trigonal Hf3NbFe8 [P3m1, trigonal], -0.8% uniaxial strain along [0001] / PBE / DOS within ~0.4 eV of EF: 1.027 states/eV per atom / spin polarisation near the Fermi level: -8.95 % / highest spin moment of any atom: 1.744 μB / ΔE vs. the undeformed cell: 0.672 meV per atom / tension-positive uniaxial stress: -1.921 GPa
Cu2O [Pn-3m] / PBEsol / hole eff. mass (directional harmonic avg.): 0.346 m_e / Hill shear modulus: 5.65 GPa / Young's modulus (Voigt–Reuss–Hill average): 16.72 GPa / elastic constant C11: 140.1 GPa / elastic constant C12: 125.2 GPa; vs observed: hole mass = 0.58 m_e (cyclotron resonance), shear modulus = 10.35 GPa (Cu2O type, Hill average from single-crystal elastic constants, ultrasonic pulse), Young's modulus = 30.12 GPa (cuprite), C11 = 126.1 GPa (cuprite, 293 K), C12 = 105 GPa (cuprite, simple cubic, quoted earlier experiment)
TeO2 [P42/mnm] / r2SCAN+D3(BJ) / elastic constant C44: 47.85 GPa / Hill-averaged Poisson ratio: 0.365; vs observed: TeO2 (P41212): Poisson's ratio = 0.33
orthorhombic CoPd [Cmmm, orthorhombic], +2% uniaxial strain along [001] / PBEsol / V/N: 12.7 Å³ per atom